Computed values

Fe4Ni in Fmmm, (010) surface, 7.8 Å film | DFT (PBEsol) | magnetic moment per atom 2.14 μB/atom
NiMnSe2 in R3m, isolated sheet, 1 layer | DFT-LDA | magnetic moment per atom 0.82 μB/atom
NiCo2Fe3 in P-3m1, (11-20) slab, 8.0 Å film | r²SCAN+rVV10 | magnetic moment per atom 2.24 μB/atom
Co in Fm-3m | DFT-LDA | magnetic moment per atom 1.55 μB/atom [measured: saturation moment per atom = 1.7 μB (fcc, bulk phase value)]
Co2La2O3Se2 in I4/mmm, (100) slab, 4.0 Å film | HSEsol (remark: not the ground state) | magnetic moment per atom 0.53 μB/atom
Ni2Pt in P2/m, (001) slab, 18.8 Å film | vdW-DF-cx | magnetic moment per atom 0.55 μB/atom
VIr, (110)-cut slab, about 8 Å thick, with Rh for the outermost Ir | DFT (PBEsol) | magnetic moment per atom 0.05 μB/atom
Ni, (111)-cut slab, about 14 Å thick | AM05 | magnetic moment per atom 0.65 μB/atom
Zr2VTaC2N2 in Pm | DFT (PBE) | magnetic moment per atom 0.12 μB/atom
FeB in Cmcm, (001) slab, 8.8 Å film | DFT (PBE) | magnetic moment per atom 0.73 μB/atom
H4MnO2Br2 in C2/m | DFT-LDA (remark: not the ground state) | magnetic moment per atom 0.56 μB/atom
full-Heusler SnCo2Zr, (110) slab, 4.4 Å film | DFT (PBEsol) | magnetic moment per atom 0.00 μB/atom
NiPt2Co in Pmmm, (110) slab, 4.3 Å film | DFT (PBEsol) | magnetic moment per atom 0.86 μB/atom
Co2Fe3, (0001)-cut slab, about 8 Å thick ({111} on the underlying cubic axes), with Pd for the outermost Co | DFT (PBEsol) | magnetic moment per atom 2.06 μB/atom
Cu2RbKCl3Br3 in Cm | DFT (PBEsol) | magnetic moment per atom 0.02 μB/atom
Mn2FeSn in Ama2 | DFT (PBEsol) | magnetic moment per atom 1.32 μB/atom [measured: Mn2FeSn (alloy, P63/mmc): saturation moment per atom = 1.045 μB (5 K, neutron powder diffraction)]